Computed values

2H-WSSe [P63mc], sheet, 2 layers | HSE06 | computed E_gap 1.49 eV; vs experiment: WSSe (P3m1): optical gap 1.84 eV (film, 1 layer, photoluminescence band centre)
ordered CdS0.8Se0.2(11-20) slab [No. 160], 6.2 Å thick | PBEsol | computed E_gap 1.69 eV
BiBaO2Cl [No. 63] | r2SCANh | computed E_gap 4.51 eV; vs experiment: band gap 3.71 eV (powder, UV-vis diffuse reflectance)
Cu4Co, slab model of the (100) surface, around 7 Å thick, {211} surface in the parent cubic setting, substitutional Ag on the outermost Cu sites | r2SCAN | computed E_gap 0.00 eV